1. PbCdSn2Te4 (space group Pmmm): LDA (remark: doubtful: it includes the strain energy of another functional's geometry) formation energy -0.3 eV/atom
2. Cu2Ti(10-10) surface (space group P6/mmm), thickness t = 7.3 Å: PBEsol density of states within about 0.2 eV of the Fermi level 1.020 states/eV per atom
3. Cu2GeS2Se (space group Imm2), Sn_Ge defect, substitution level 1/5: WC density of states within about 0.4 eV of the Fermi level 0.093 states/eV per atom
4. Al2CoNi2, film with its surfaces parallel to the (001) planes, thickness ≈ 7 Å, indices referred to the ordered cell, Ag substituted for the outermost Ni: PBEsol mean distance to the nearest neighbour 2.567 Å, height between the outermost atoms 6.693 Å, distance from a replaced site to the nearest atom of the rest of the film 2.748 Å
5. AuCuSi2Y2 (space group P-6m2): r2SCAN density of states within about 0.4 eV of the Fermi level 0.422 states/eV per atom
6. Pb7S3Se4 (space group Cm), neutral Pb interstitial, 42-atom cell: r2SCAN calculated widest gap near the Fermi level 0.409 eV, calculated gap between filled and empty levels 0.000 eV
7. Cu6O8Zn (space group Fm-3m): SCAN density of states within about 0.4 eV of the Fermi level 0.456 states/eV per atom
8. GeIr2Mg4Si(11-20) surface (space group P-6m2), thickness t = 10.5 Å: r2SCAN+SOC (remark: doubtful: it includes the strain energy of another functional's geometry) surface energy 1.4 J/m2
9. Co3CuPt4 (space group P4/mmm): MACE-MPA-0 (machine-learned potential) elastic constant C44 118.6 GPa, Poisson's ratio (Hill average) 0.308, longitudinal speed of sound in a polycrystal 4.749 km/s, transverse speed of sound in a polycrystal 2.501 km/s, elastic Debye temperature 348.7 K
10. AuAg4In (space group P3m1), (11-20) surface, 5.9 Å film: LDA (remark: doubtful) density of states within about 0.2 eV of the Fermi level 0.301 states/eV per atom
11. CdZr(001) surface (space group P4/nmm), thickness t = 8.9 Å: r2SCAN+SOC work function 3.9 eV
12. Ag4CuS2 (space group R-3m), (0001) surface, 21.3 Å film: r2SCAN mean distance to the nearest neighbour 2.488 Å, distance between the film's outermost nuclei 19.08 Å, shortest distance between two atoms 2.226 Å
13. Al4GaInN2P4 (space group Cm): r2SCAN volume 18 Å³/atom
14. AgAu4Ca2Ga3 (space group P-4m2), Ga_i^{0} defect, calculated in a cell of 30 atoms: PBEsol density of states within about 0.4 eV of the Fermi level 0.400 states/eV per atom
15. Ag5Cu(010) surface (space group Cm), thickness t = 5.6 Å: PBEsol (remark: doubtful) density of states within about 0.2 eV of the Fermi level 0.364 states/eV per atom
16. AgF4Mg(001) surface (space group P21/c), thickness t = 13.5 Å: r2SCAN mean distance to the nearest neighbour 1.977 Å, distance between the film's outermost nuclei 12.62 Å, shortest distance between two atoms 1.885 Å
17. roquesite (copper indium disulfide): PBEsol formation energy -0.5 eV/atom [measured: formation enthalpy -221.7 kJ/mol]
18. Heusler Co2FeSi, Cu_Fe defect, substitution level 1/8: vdW-DF2 density of states within about 0.4 eV of the Fermi level 1.024 states/eV per atom, spin polarisation near the Fermi level -60.09 %, net spin moment of the cell 39.22 μB, largest spin moment on one atom 2.810 μB
19. Al7Ti (space group Fm-3m), v_Al^{0} defect (next to 12 Al), calculated in a cell of 32 atoms: r2SCAN density of states within about 0.4 eV of the Fermi level 0.556 states/eV per atom
20. GaO4Zn3 (space group I-42m), H_i^{0} defect, relative to the pure elements, supercell of 32 atoms: r2SCAN+D4 formation energy 0.1 eV
21. AlCa5Mg4 (space group P4/mmm), v_Al^{0} defect, calculated in a cell of 40 atoms: HSE06 density of states within about 0.4 eV of the Fermi level 0.644 states/eV per atom
22. BaMgO2 (space group Pnma): SevenNet-0 (machine-learned potential) lowest optical phonon at the zone centre (negative if imaginary) 34.02 cm⁻¹
23. C5Hf5NTi (space group P2/m), H_i^{0} defect, calculated in a cell of 24 atoms: PBEsol density of states within about 0.4 eV of the Fermi level 0.181 states/eV per atom
24. CaLa2Mg5(100) surface (space group I4/mmm), thickness t = 7.4 Å: HSE06 calculated band gap 0.0 eV
25. Sn2TiV5 (space group P-4m2), Hf_Ti defect, substitution level 1/4: PET-MAD-S 1.6 (machine-learned potential) substitution energy 0.5 eV
26. CdMgSTe(11-20) surface (space group R3m), thickness t = 10.8 Å: HISS+SOC electron affinity 3.5 eV
27. CaLa2Mg(110) surface (space group P4mm), thickness t = 5.2 Å: r2SCAN+SOC work function 2.7 eV
28. scandium monoselenide (space group P-6m2), I_Se defect, substitution level 1/18: PBEsol density of states within about 0.4 eV of the Fermi level 0.975 states/eV per atom
29. SnTi2 (space group P63/mmc), Bi_Ti defect (11-fold site), substitution level 1/24: r2SCAN lattice constant a 4.768 Å, lattice constant c 5.668 Å, mean distance from the doped site to its 11 nearest neighbours 3.012 Å, change in volume per atom 2.487 %
30. CoIn2Zr6 (space group P-62m), Mg_In defect, 25% Mg doping: PBEsol+DMFT largest lasting moment of a d shell in the paramagnet 0.104 μB, largest instantaneous moment of a d shell 1.446 μB
31. YCu4Al2 (space group I4/mmm): LDA density of states within about 0.4 eV of the Fermi level 0.365 states/eV per atom
32. Sn2Si5Ge7 (space group P1), neutral Ge-on-Si antisite (site 1 of 5), 28-atom cell: evGW@r2SCAN calculated widest gap near the Fermi level 0.887 eV, calculated gap between filled and empty levels 0.887 eV